Formula & Space group & System & Theory & Remark & Result & lab value \\
\hline
orthorhombic silver(II) fluoride & - & uniaxial strain ε = -2% along [100] & rVV10 & - & electronic density of states near the Fermi level (within about 0.4 eV) 0.557 states/eV per atom & - \\
trigonal ZrSn3Se5Te3 & P3m1, #156 & - & rev-vdW-DF2 & doubtful: the average over energy may be far from the value at the Fermi level itself, and can even change the other way & electronic density of states near the Fermi level (within about 0.4 eV) 0.360 states/eV per atom & - \\
Th2MnN3 & C2/m & - & optB86b-vdW & - & electronic density of states near the Fermi level (within about 0.4 eV) 0.459 states/eV per atom; highest spin magnetic moment among all atomic sites 2.020 Bohr magnetons & - \\
MnP-type iron monophosphide & - & - & DFT-PBE & - & electronic density of states near the Fermi level (within about 0.4 eV) 0.413 states/eV per atom; highest spin magnetic moment among all atomic sites 0.604 Bohr magnetons & ordered moment = 0.37 μB (MnP-type orthorhombic, helimagnetic, for Fe, neutron diffraction) \\
hexagonal TaMoN2 & P-6, #174 & +3% strain along [11-20], no Poisson relaxation & DFT-PBE & - & electronic density of states near the Fermi level (within about 0.4 eV) 0.469 states/eV per atom; strain-induced change in total energy 13.34 meV/atom; σ (uniaxial, tension positive) 12.30 GPa & - \\
trigonal TaNbN2 & P321, #150 & +1.5% strain along [1-100], no Poisson relaxation & DFT-PBE & - & electronic density of states near the Fermi level (within about 0.4 eV) 0.122 states/eV per atom & - \\
CuCr2O4 & Fd-3m & - & DFT (LDA) & doubtful & electronic density of states near the Fermi level (within about 0.4 eV) 0.525 states/eV per atom; spin polarization near the Fermi level 95.97 % & - \\
cubic Mo4GaSe8 & F-43m, #216 & - & DFT (LDA) & - & electronic density of states near the Fermi level (within about 0.4 eV) 0.393 states/eV per atom; highest spin magnetic moment among all atomic sites 0.001 Bohr magnetons & - \\
orthorhombic CdCoAl4 & Pmma, #51 & - & DFT-PBE & - & electronic density of states near the Fermi level (within about 0.4 eV) 0.350 states/eV per atom & - \\
Sn2Te3S & Cm & -1.5% biaxial strain in the (010) plane & rev-vdW-DF2 & - & electronic density of states near the Fermi level (within about 0.4 eV) 0.536 states/eV per atom; strain-induced change in total energy 2.122 meV/atom; ⟨σ_∥⟩ (tension positive) -0.665 GPa & - \\
SrCoTeO2 & P4/mmm & - & DFT-PBE & doubtful: the average over energy may be far from the value at the Fermi level itself, and can even change the other way & electronic density of states near the Fermi level (within about 0.4 eV) 0.863 states/eV per atom & - \\
trigonal ZrTi3S4Se4 & P3m1, #156 & - & r2SCAN+rVV10 & - & electronic density of states near the Fermi level (within about 0.4 eV) 0.197 states/eV per atom & - \\
orthorhombic Mg5HgO6 & Cmmm, #65 & - & TPSS & - & electronic density of states near the Fermi level (within about 0.4 eV) 0.022 states/eV per atom & - \\
trigonal Fe8CuNi3 & P-3m1, #164 & - & WC & doubtful & electronic density of states near the Fermi level (within about 0.4 eV) 1.481 states/eV per atom; spin polarization near the Fermi level 1.49 %; highest spin magnetic moment among all atomic sites 2.270 Bohr magnetons & - \\
simple cubic tin & - & - & DFT-PBEsol & doubtful & electronic density of states near the Fermi level (within about 0.4 eV) 0.534 states/eV per atom & - \\
orthorhombic TaNiSi2 & Pmm2, #25 & cell parameters taken from HfNiSi2 & SCAN & - & electronic density of states near the Fermi level (within about 0.4 eV) 0.449 states/eV per atom & - \\
monoclinic Ge8Si7C & Cm, #8 & uniaxial strain ε = -0.8% along [001] & DFT (LDA) & - & electronic density of states near the Fermi level (within about 0.4 eV) 0.082 states/eV per atom; strain-induced change in total energy 0.542 meV/atom; σ (uniaxial, tension positive) -1.056 GPa & - \\
HfWC2 & Fd-3m & - & DFT-PBE & - & electronic density of states near the Fermi level (within about 0.4 eV) 0.332 states/eV per atom & - \\
orthorhombic W3GeO8 & Pmmm, #47 & - & DFT (LDA) & - & electronic density of states near the Fermi level (within about 0.4 eV) 0.400 states/eV per atom & - \\
WSnS3Te & P21/m & - & DFT (LDA) & - & electronic density of states near the Fermi level (within about 0.4 eV) 0.332 states/eV per atom & - \\
rhombohedral Pb7C4Ge3 & R3m, #160 & at 3 gigapascals & DFT-PBE & - & electronic density of states near the Fermi level (within about 0.4 eV) 0.377 states/eV per atom & - \\
cubic Ti3NiSi8 & Pm-3m, #221 & cell parameters taken from Co3NiSi8 & LAK & - & electronic density of states near the Fermi level (within about 0.4 eV) 0.466 states/eV per atom & - \\
tetragonal Ru5Cu2Al7 & P4/mmm, #123 & +1.6% (001) biaxial strain & DFT-PBEsol & doubtful: the average over energy may be far from the value at the Fermi level itself, and can even change the other way & electronic density of states near the Fermi level (within about 0.4 eV) 0.480 states/eV per atom & - \\
rhombohedral AuCuSn2 & R3, #146 & +1% (0001) biaxial strain & DFT-r2SCAN & - & electronic density of states near the Fermi level (within about 0.4 eV) 0.339 states/eV per atom; strain-induced change in total energy 1.868 meV/atom; ⟨σ_∥⟩ (tension positive) 1.633 GPa & - \\
monoclinic HfTi5C3N3 & Cm, #8 & +3.6% equibiaxial strain in (100), other strain components zero & vdW-DF-cx & - & electronic density of states near the Fermi level (within about 0.4 eV) 0.334 states/eV per atom & - \\
orthorhombic Ta10Ge3Si3 & Fmm2, #42 & +2% strain along [100], no Poisson relaxation & DFT-r2SCAN & - & electronic density of states near the Fermi level (within about 0.4 eV) 0.356 states/eV per atom; strain-induced change in total energy 7.283 meV/atom; σ (uniaxial, tension positive) 7.161 GPa & - \\
rhombohedral Cu2ScAl3O8 & R-3m, #166 & - & DFT-PBEsol & doubtful & electronic density of states near the Fermi level (within about 0.4 eV) 0.450 states/eV per atom; spin polarization near the Fermi level -72.66 % & - \\
Hf2NbCr2C5 & R3m & no spin & AM05 & - & electronic density of states near the Fermi level (within about 0.4 eV) 0.537 states/eV per atom & - \\
Be4HfTi3Si4 & P2/m & +4.5% shear strain between [010] and [001] & DFT-PBEsol & - & electronic density of states near the Fermi level (within about 0.4 eV) 0.278 states/eV per atom; strain-induced change in total energy 10.77 meV/atom; shear stress σ_s 5.994 GPa & - \\
CoNi5Al6 & P2/m & -1.6% biaxial strain in the (001) plane & DFT-PBE & - & electronic density of states near the Fermi level (within about 0.4 eV) 0.493 states/eV per atom; spin polarization near the Fermi level -0.11 %; highest spin magnetic moment among all atomic sites 0.204 Bohr magnetons; strain-induced change in total energy 3.914 meV/atom; ⟨σ_∥⟩ (tension positive) -3.199 GPa & - \\
tetragonal Pt2NiCu9 & P4/mmm, #123 & - & DFT-PBEsol & doubtful & electronic density of states near the Fermi level (within about 0.4 eV) 0.482 states/eV per atom & - \\
HfW2Mo3N6 & P-3m1 & - & DFT-PBEsol & - & electronic density of states near the Fermi level (within about 0.4 eV) 0.392 states/eV per atom & - \\